AlTi4N3 [No. 194]
functional: r2SCAN, at 300 K with vibrations
vibrationally corrected r²SCAN volume at room temperature: 11.37 Å³ per atom
measured: volume 11.33 Å³/atom (diffraction)

Hf2AsTe2 [No. 166]
functional: r2SCAN+rVV10, at 300 K with vibrations
vibrationally corrected r²SCAN volume at room temperature: 26.03 Å³ per atom

La2SiO5 [No. 14]
functional: r2SCAN, at 300 K with vibrations
vibrationally corrected r²SCAN volume at room temperature: 14.79 Å³ per atom

BaTb2MgO5 [Pnma]
functional: r2SCAN, at 300 K with vibrations
vibrationally corrected r²SCAN volume at room temperature: 14.14 Å³ per atom

Y3Ni6Ge2 [No. 229]
functional: r2SCAN, at 300 K with vibrations
vibrationally corrected r²SCAN volume at room temperature: 15.75 Å³ per atom

BaLa2O4 [No. 227]
functional: r2SCAN+rVV10, at 300 K with vibrations
vibrationally corrected r²SCAN volume at room temperature: 20.58 Å³ per atom

L12 Ni3Cu
functional: r2SCAN, at 300 K with vibrations
vibrationally corrected r²SCAN volume at room temperature: 10.83 Å³ per atom

Hf4CO [P21/c]
functional: r2SCAN, at 300 K with vibrations
vibrationally corrected r²SCAN volume at room temperature: 15.84 Å³ per atom

BiInTe2 [R-3m]
functional: r2SCAN+rVV10, at 300 K with vibrations
vibrationally corrected r²SCAN volume at room temperature: 33.44 Å³ per atom

YNiSi3 [No. 65]
functional: r2SCAN, at 300 K with vibrations
vibrationally corrected r²SCAN volume at room temperature: 16.42 Å³ per atom
measured: YNiSi3 (Amm2): volume 16.59 Å³/atom (diffraction)

tetragonal MoB
functional: r2SCAN, at 300 K with vibrations
vibrationally corrected r²SCAN volume at room temperature: 10.38 Å³ per atom
measured: volume 10.23 Å³/atom (diffraction)

Y3Ge5 [Fdd2]
functional: r2SCAN, at 300 K with vibrations
vibrationally corrected r²SCAN volume at room temperature: 21.81 Å³ per atom

zircon-type LuVO4
functional: r2SCAN, at 300 K with vibrations
vibrationally corrected r²SCAN volume at room temperature: 12.83 Å³ per atom
measured: volume 12.80 Å³/atom (298 K, diffraction)

MgCu2-type LaAl2
functional: r2SCAN+rVV10, at 300 K with vibrations
vibrationally corrected r²SCAN volume at room temperature: 22.49 Å³ per atom

Zr2Ru5SiB2 [No. 127]
functional: r2SCAN, at 300 K with vibrations
vibrationally corrected r²SCAN volume at room temperature: 13.16 Å³ per atom